{"compound": "rhombohedral strontium tin fluoride (SrSnF6)", "space_group": "R-3, No. 148", "system": "neutral vacancy on the fluorine sublattice (VF), 32-atom supercell", "method": "r2SCAN", "remark": "doubtful: differences from other cells or methods may come from unequal k-meshes, smearings or other settings", "largest spin moment on one atom [μB]": 0.156}
{"compound": "NbS2H", "space_group": "R3m", "system": "sheet, 1 layer", "method": "r²SCAN+D3(BJ)", "calculated smallest direct gap [eV]": 3.123}
{"compound": "rhombohedral barium hexafluoroplumbate", "space_group": "R-3m, No. 166", "system": "neutral interstitial hydrogen atom (H_i), 24-atom supercell, referenced to the pure elements", "method": "PBEsol+D3", "remark": "doubtful: it includes the strain energy of another functional's geometry", "formation energy [eV]": -1.04}
{"compound": "cubic Ti-Ir-Co compound TiIrCo4", "space_group": "F-43m, No. 216", "method": "r2SCAN", "remark": "doubtful", "density of states within about 0.4 eV of the Fermi level [states/eV per atom]": 0.965, "spin polarisation near the Fermi level [%]": -48.39, "shear modulus (Hill average) [GPa]": 95.72, "Young's modulus (Hill average) [GPa]": 251.7, "elastic constant C11 [GPa]": 344.3, "elastic constant C12 [GPa]": 167.2}
{"compound": "monoclinic Au-Sn compound AuSn3", "space_group": "C2, No. 5", "method": "r2SCAN", "density of states within about 0.4 eV of the Fermi level [states/eV per atom]": 0.415}
{"compound": "orthorhombic Y-Pd-Au-Al compound Y2PdAuAl4(010)", "space_group": "Amm2, No. 38", "system": "10.9 Å thick film", "method": "SCAN+rVV10", "work function [eV]": 4.16}
{"compound": "MgPd2Cu", "space_group": "Fm-3m", "system": "(110) surface, 10.7 Å film", "method": "LDA", "remark": "doubtful", "density of states within about 0.2 eV of the Fermi level [states/eV per atom]": 0.270}
{"compound": "tetragonal strontium orthostannate", "space_group": "P42/ncm, No. 138", "system": "strontium-site rhenium (ReSr), on 1 of 8 sublattice sites", "method": "HSE06", "calculated widest gap near the Fermi level [eV]": 1.686, "calculated gap between filled and empty levels [eV]": 1.686, "net spin moment of the cell [μB]": 3, "experiment": "undoped Sr2SnO4 (Cmce): optical gap 4.6 eV (roughly, at an unstated temperature, by optical absorption)"}
{"compound": "trigonal Cd1 Hg1 S1 Se1(11-20)", "space_group": "P3m1, No. 156", "system": "10.6 Å thick film", "method": "PBEsol", "surface energy [J/m2]": 0.25}
{"compound": "orthorhombic Ti-V-Ir compound Ti5VIr6", "space_group": "Immm, No. 71", "method": "MS1", "density of states within about 0.4 eV of the Fermi level [states/eV per atom]": 0.592}
{"compound": "L10 NiFe", "method": "WC", "density of states within about 0.4 eV of the Fermi level [states/eV per atom]": 0.767, "spin polarisation near the Fermi level [%]": -32.26, "largest spin moment on one atom [μB]": 2.624, "experiment": "NiFe (alloy, Fm-3m): ordered moment 2.6 μB (for Fe, neutron diffuse scattering)"}
{"compound": "Sc4GeO8", "space_group": "C2/m", "method": "PBEsol", "remark": "doubtful", "hole mass (harmonic mean over directions) [m_e]": 6.360}